Computed values

HSE06+D3 gives a freestanding sheet of rhombohedral LaFAt<sub>2</sub> [R3m] (layer count 2) a calculated band gap E<sub>g</sub> of 3.13 eV.
HSEsol gives the (10-10) surface of hexagonal CaCu<sub>2</sub>Ge [P6<sub>3</sub>/mmc] (10.7 Å slab) a calculated band gap E<sub>g</sub> of 0.00 eV.
rev-vdW-DF2 gives the (100) surface of tetragonal CuZn<sub>2</sub>Al [I4/mmm] (7.5 Å slab) a calculated band gap E<sub>g</sub> of 0.00 eV.
LDA+SOC predicts that the (110) surface of FeIr2Rh [Pmm2] (4.3 Å film) (remark: not the ground state) has a calculated band gap E<sub>g</sub> of 0.00 eV.
r2SCAN+rVV10 predicts that perovskite ZnGeO<sub>3</sub> [Pnma] has a calculated band gap E<sub>g</sub> of 2.82 eV.
HSE06 predicts that the (110) surface of orthorhombic SrY<sub>3</sub>In<sub>2</sub> [Pmc2<sub>1</sub>] (9.3 Å slab) has a calculated band gap E<sub>g</sub> of 0.00 eV.
HSE06 gives tetragonal Ta<sub>2</sub>WMn [P4/mmm] a calculated band gap E<sub>g</sub> of 0.00 eV.
HSE06 gives the (001) surface of orthorhombic BaSn<sub>2</sub>O<sub>3</sub> [Imma] (10.3 Å slab) a calculated band gap E<sub>g</sub> of 1.73 eV.
HSE06 predicts that the (010) surface of orthorhombic BaZnInGa<sub>2</sub> [Imm2] (11.3 Å slab) has a calculated band gap E<sub>g</sub> of 0.00 eV.
HSE06 gives the (11-20) surface of hexagonal YbPt<sub>2</sub>B [P6<sub>2</sub>22] (3.6 Å slab) a calculated band gap E<sub>g</sub> of 0.00 eV.
AM05 predicts that the (101) surface of tetragonal Zr<sub>4</sub>PtGa [P4/mcc] (8.4 Å slab) has a calculated band gap E<sub>g</sub> of 0.00 eV.
HSE06 predicts that HgSe [Pmn21] has a calculated band gap E<sub>g</sub> of 0.78 eV. Experimentally, HgSe (F-43m) has a band gap of 0.0 eV (zero-gap material).
r²SCAN gives the (100) surface of tetragonal Nb<sub>3</sub>Ru<sub>4</sub>Cu [I4/mmm] (8.8 Å slab) a calculated band gap E<sub>g</sub> of 0.00 eV.
HSE06 predicts that the (11-20) surface of rhombohedral SrZnO<sub>2</sub> [R-3m] (3.8 Å slab) has a calculated band gap E<sub>g</sub> of 4.37 eV. Measurements on SrZnO2 (Pnma) find a band gap of 3.95 eV (nanostructure, optical absorption edge).
HISS predicts that the (010) surface of monoclinic WAlO<sub>4</sub> [P2<sub>1</sub>/c] (9.0 Å slab) (remark: doubtful) has a calculated band gap E<sub>g</sub> of 0.49 eV.
rVV10 gives a freestanding sheet of monoclinic ordered Zr<sub>0.5</sub>Ti<sub>0.5</sub>Se<sub>2</sub> [C2/m] (layer count 2) a calculated band gap E<sub>g</sub> of 0.00 eV.
WC predicts that orthorhombic TaV<sub>2</sub>Ni<sub>6</sub>Zn<sub>3</sub> [Cmmm] has a calculated band gap E<sub>g</sub> of 0.00 eV.
LDA gives orthorhombic Ca<sub>2</sub>Ag [Pnma] a calculated band gap E<sub>g</sub> of 0.00 eV.
r²SCAN predicts that the (010) surface of monoclinic CsHgFCl<sub>2</sub> [P2<sub>1</sub>/m] (6.7 Å slab) (remark: doubtful: the cells may differ in a second way, such as a distortion that only some of them made, so their differences needn't come from the stated change) has a calculated band gap E<sub>g</sub> of 3.27 eV.
HSEsol predicts that the (100) surface of orthorhombic ordered FrBr<sub>0.8</sub>I<sub>0.2</sub> [Immm] (10.5 Å slab) has a calculated band gap E<sub>g</sub> of 4.14 eV.
r²SCAN predicts that the (110) surface of orthorhombic MnCo<sub>2</sub>Ga<sub>8</sub> [Cmmm] (12.8 Å slab) has a calculated band gap E<sub>g</sub> of 0.00 eV.
HSE12s predicts that the (100) surface of B19 TiPd (9.1 Å slab) has a calculated band gap E<sub>g</sub> of 0.00 eV.
r²SCAN gives the (010) surface of orthorhombic Sc<sub>2</sub>Ga<sub>3</sub>AlN<sub>6</sub> [Cmmm] (19.2 Å slab) a calculated band gap E<sub>g</sub> of 0.78 eV.
HISS predicts that monoclinic Co<sub>4</sub>Pd<sub>2</sub>PtMn<sub>2</sub> [C2/m] has a calculated band gap E<sub>g</sub> of 0.00 eV.
HSEsol predicts that the (111) surface of cubic Zr<sub>2</sub>Ir<sub>6</sub>B [Fm-3m] (4.6 Å slab) has a calculated band gap E<sub>g</sub> of 0.00 eV.
r²SCAN gives the (001) surface of monoclinic MgSn<sub>2</sub> [C2/m] (8.6 Å slab) a calculated band gap E<sub>g</sub> of 0.00 eV.
HSE06 predicts that monoclinic FeCoPt<sub>3</sub>Ni<sub>4</sub> [Cm] has a calculated band gap E<sub>g</sub> of 0.00 eV.
HSE06 predicts that the (11-20) surface of Hf2Ni3CuAl2 [P3m1] (6.1 Å film) has a calculated band gap E<sub>g</sub> of 0.00 eV.
HSE06 gives a freestanding sheet of orthorhombic SnTe [Pnma] (layer count 3) a calculated band gap E<sub>g</sub> of 0.86 eV. In experiments on SnTe (ferroelectric distorted rock salt, 1 unit cell thick, Fm-3m), the band gap is 1.5 eV (few layers, film, 0.63 nm, (001) face, 4.7 K, scanning tunneling spectroscopy).
HSE06 gives a slab cut parallel to the (101) plane of Pd<sub>4</sub>Si (t ≈ 9 Å, outermost Pd atoms replaced with Pt) a calculated band gap E<sub>g</sub> of 0.00 eV.
HSEsol+SOC predicts that the (100) surface of monoclinic CsAsF<sub>4</sub> [C2] (7.6 Å slab) has a calculated band gap E<sub>g</sub> of 6.25 eV.
HISS predicts that the (11-20) surface of rhombohedral ordered Rb<sub>0.8</sub>K<sub>0.2</sub>H [R-3m] (8.3 Å slab) has a calculated band gap E<sub>g</sub> of 3.50 eV.